Simulation summary

## La₂GaSn [Amm2, no. 38]
r²SCAN results
volume: 30.4 Å³/atom

## ilmenite-type ZnSnO3 [R-3]
r2SCAN+rVV10 results
volume: 11.3 Å³/atom

## magnesium telluride [P4₂/mnm, no. 136]
GGA-PBEsol results
volume: 34.8 Å³/atom
experimental value: MgTe (P63mc): volume 32.42 Å³/atom (diffraction)

## MnO [F-43m]
HSE results
volume: 13.7 Å³/atom
experimental value: MnO (Fm-3m): volume 10.96 Å³/atom (diffraction)

## ordered Sn₀.₄Ge₀.₆ [R3m, no. 160]
GFN1-xTB (tight binding) results
volume: 27.5 Å³/atom

## SnGeS2Se2 [C2/m]
r2SCAN+D3(BJ) results
volume: 23.0 Å³/atom

## Ru2CuPtO8 [Immm]
HSE results
volume: 10.2 Å³/atom

## B₃N₂Sb [R32, no. 155]
r2SCAN+rVV10 results
volume: 14.6 Å³/atom